Computed values

PBE+D3(BJ) run on wurtzite aluminium nitride, -4.5% biaxial strain parallel to (11-20) finished: energy relative to the unstrained structure = 48.05 meV/atom, mean in-plane stress (negative in compression) = -15.67 GPa
MACE-MPA-0 (machine-learned potential) run on monoclinic O8P2Zn3 (C2/c, #15), +1.2% uniaxial deformation along [001] finished: cell volume per atom = 13.9 Å³ per atom; vs expt.: unstrained O8P2Zn3 (C2/c): volume 12.80 Å³/atom (diffraction)
PET-OMat-S+D3(BJ) (machine-learned potential) run on Al2AsSb (P3m1), on the lattice of Ga2AsSb finished: elastic stiffness c44 = 28.47 GPa, isotropic Poisson ratio (VRH) = 0.280, longitudinal sound velocity vl (polycrystalline) = 5.074 km/s, isotropic aggregate VS = 2.806 km/s, elastic Debye temperature θD = 314.7 K
PBEsol run on orthorhombic PdPt3 (Pmmm, #47) finished: cell volume per atom = 14.9 Å³ per atom